Q: What does DD-r2SCANH with spin-orbit coupling give for orthorhombic Ga₃SbP₂ (space group Imm2, No. 44)?
A: The theoretical E_gap is 1.38 eV.
As measured, Ga3SbP2 (alloy, F-43m) has a band gap of 1.7 eV (film, spectroscopic ellipsometry).

Q: What does r²SCAN give for B2 RhZn?
A: The ρ is 10.48 g cm⁻³, the formation energy ΔE_cp relative to the most competing phases is -39 meV/atom, the energy of cohesion is 3.87 eV atom⁻¹ and the DOS at the Fermi level is 0.47 per eV per atom.

Task: estimate the HSE result for K2WS4 (space group Pnma).
Answer: theoretical smallest valence-to-conduction band separation at the same k-point 2.57 eV and theoretical electronic band gap E_g with SOC included 2.57 eV

Task: estimate the derived from HSE06 and from r2SCAN's bands fitted to HSE06's (with spin-orbit coupling) result for rhombohedral Bi₂SeS₂ (space group R-3m, No. 166) (temperature: 300, bands: hse06, carriers: electrons, doping: 19).
Answer: theoretical electronic band gap E_g with SOC included 0.68 eV

Q: What does GGA-PBEsol give for triclinic ZnWO₄·H₂O (space group P-1, No. 2)?
A: The cell volume per atom is 11.7 Å³ per atom.

Q: What does GGA-PBEsol give for triclinic barium strontium tungsten oxide (Ba₂SrW₂O₉) (space group P-1, No. 2)?
A: The ρ is 6.59 g cm⁻³.

Task: estimate the r²SCAN result for hexagonal KTa₃O₅F₆ (space group P-62m, No. 189).
Answer: static k value 26.3

Task: estimate the HSE result for cubic cesium indium chromium iodide (Cs₂InCrI₆) (space group Fm-3m, No. 225).
Answer: theoretical smallest valence-to-conduction band separation at the same k-point 0.95 eV

Q: What does r²SCAN give for NaNbO2 (space group P-6m2)?
A: The cell volume per atom is 10.9 Å³ per atom.
Experimentally, NaNbO2 (P63/mmc) has a volume of 11.01 Å³/atom (diffraction).

Task: estimate the r2SCAN+rVV10 result for tetragonal CsI₂F₃ (space group I4/mmm, No. 139).
Answer: ρ 4.31 g cm⁻³, formation energy ΔE_cp relative to the most competing phases 182 meV/atom and energy of cohesion 2.62 eV atom⁻¹

Task: estimate the a learned potential, on a structure that the potential relaxed and DFT didn't result for orthorhombic silver platinum sulfide (Ag₂PtS₂) (space group Cmc2₁, No. 36).
Answer: MLIP-relaxed volume (no DFT relaxation) 18.14 Å³ per atom, formation energy from a machine-learning potential on its own relaxed structure without DFT relaxation -0.160 eV atom⁻¹ and ML-potential decomposition energy (negative if stable, structure relaxed by the potential and not by DFT) 73 meV/atom

Q: What does HSE give for Cs2Pb2ClF5 (space group P4mm)?
A: The theoretical E_gap is 4.36 eV.

Q: What does HSE give for orthorhombic radium beryllium oxide (RaBeO₂) (space group Cmce, No. 64)?
A: The theoretical smallest valence-to-conduction band separation at the same k-point is 5.41 eV.

Q: What does r²SCAN give for tetragonal Y₅Pt₄ intermetallic (space group P4₁2₁2, No. 92)?
A: The cell volume per atom is 23.1 Å³ per atom.

Task: estimate the r2SCAN+rVV10 result for triclinic BaAl₂TeI₆ (space group P1, No. 1).
Answer: cell volume per atom 46.7 Å³ per atom

Task: estimate the r²SCAN result for cubic lutetium ruthenium hydride (LuRu₃H₈) (space group Pm-3m, No. 221).
Answer: ρ 9.21 g cm⁻³, energy of cohesion 3.64 eV atom⁻¹ and DOS at the Fermi level 0.376 per eV per atom